In experiments on Ba2YBiO6 (Fm-3m), the volume is 15.73 Å³/atom (diffraction). cubic double perovskite Ba2YBiO6 was studied in r2SCAN meta-GGA, where its volume equals 16 Å³/atom.
In the lab, TiCl3 (C2/c) shows a volume of 23.45 Å³/atom (diffraction). Within r²SCAN+U+rVV10, monoclinic titanium(III) chloride [No. 15] is found to have a volume of 24 Å³/atom.
In the lab, ZnS (10-layer polytype, P63mc) shows a volume of 19.76 Å³/atom (diffraction). trigonal zinc sulphide [No. 156] was studied in r2SCAN meta-GGA, where its volume equals 20 Å³/atom.
As measured, NbBr4 (C2/m) has a volume of 28.93 Å³/atom (298 K, diffraction). Within r²SCAN+rVV10, monoclinic niobium tetrabromide [No. 12] is found to have a volume of 29 Å³/atom.
Within r2SCAN meta-GGA, trigonal Pb2(BO3)Br [No. 150] is found to have a volume of 21 Å³/atom.
Experiment gives MnTe2 (Pa-3) a volume of 27.89 Å³/atom (diffraction). Within r2SCAN meta-GGA, MnTe2 [Pnnm] is found to have a volume of 29 Å³/atom.
trigonal Mg2NiO3 [No. 164] was studied in r²SCAN+U, where its volume equals 9 Å³/atom.
In experiments on Nb9O21(PO4) (I-4), the volume is 13.31 Å³/atom (diffraction). Wadsley–Roth Nb9O21(PO4) [No. 82] was studied in r2SCAN meta-GGA, where its volume equals 13 Å³/atom.
tetragonal ordered MgSe0.5S0.5 [No. 122] was studied in r2SCAN meta-GGA, where its volume equals 24 Å³/atom.
In the lab, Sr2MnMoO6 (P21/c) shows a volume of 12.81 Å³/atom (diffraction). monoclinic Sr2MnMoO6 [No. 14] was studied in r²SCAN+U, where its volume equals 13 Å³/atom.
monoclinic Cu2HgGeTeSe3 [No. 8] was studied in r²SCAN+rVV10, where its volume equals 24 Å³/atom.
Experimentally, MgTa2O6 (P42/mnm) has a volume of 11.38 Å³/atom (diffraction). Within r2SCAN meta-GGA, orthorhombic magnesium tantalate [No. 31] is found to have a volume of 12 Å³/atom.
Within r²SCAN+rVV10, hexagonal bismuth telluride chloride [No. 186] is found to have a volume of 33 Å³/atom.
Within r2SCAN meta-GGA, Tl3InF6 [Fm-3m] is found to have a volume of 20 Å³/atom.
tetragonal AgBi4F13 [No. 82] was studied in r2SCAN meta-GGA, where its volume equals 14 Å³/atom.
Cu2HgGeTe2Se2 [C2] was studied in r²SCAN+rVV10, where its volume equals 25 Å³/atom.
Experiment gives Cu2(PO4)F (C2/c) a volume of 10.70 Å³/atom (diffraction). monoclinic Cu2(PO4)F [No. 15] was studied in r2SCAN meta-GGA, where its volume equals 11 Å³/atom.
When LiInW2O8 (C2/c) is measured, the volume is 11.47 Å³/atom (293 K, diffraction). Within r2SCAN meta-GGA, monoclinic lithium indium tungstate [No. 15] is found to have a volume of 12 Å³/atom.
Sr2SmCu2NbO8 [I4/mcm] was studied in r2SCAN meta-GGA, where its volume equals 12 Å³/atom.
Within r2SCAN meta-GGA, cubic BiIrTe [No. 198] is found to have a volume of 24 Å³/atom.
Engel's salt (KMgH9C2O10) was studied in r2SCAN meta-GGA, where its volume equals 9 Å³/atom.
La6MnSn2S14 [P3] was studied in r2SCAN meta-GGA, where its volume equals 24 Å³/atom.
When AuIn2 (Fm-3m) is measured, the volume is 22.91 Å³/atom (diffraction). blue gold (AuIn2) was studied in r2SCAN meta-GGA, where its volume equals 24 Å³/atom.
tetragonal SrCaLaBiO6 [No. 118] was studied in r2SCAN meta-GGA, where its volume equals 15 Å³/atom.
alpha-platinum(IV) oxide [No. 164] was studied in r²SCAN+rVV10, where its volume equals 11 Å³/atom.
Experiment gives ZrCl4 (P2/c) a volume of 27.82 Å³/atom (diffraction). Within r²SCAN+rVV10, monoclinic zirconium(IV) chloride [No. 13] is found to have a volume of 27 Å³/atom.
InOBr [Pmmn] was studied in r²SCAN+rVV10, where its volume equals 21 Å³/atom.
tetragonal LaIrAs [No. 109] was studied in r2SCAN meta-GGA, where its volume equals 22 Å³/atom.
monoclinic LaSbF8 [No. 11] was studied in r2SCAN meta-GGA, where its volume equals 15 Å³/atom.
Sr3CrO5 [I4/mcm] was studied in r²SCAN+U, where its volume equals 15 Å³/atom.
trigonal Ba2CaTe3 [No. 164] was studied in r²SCAN+rVV10, where its volume equals 39 Å³/atom.
Experimentally, WOCl4 (I4) has a volume of 23.94 Å³/atom (diffraction). Within r²SCAN+rVV10, tetragonal tungsten(VI) oxytetrachloride [No. 79] is found to have a volume of 23 Å³/atom.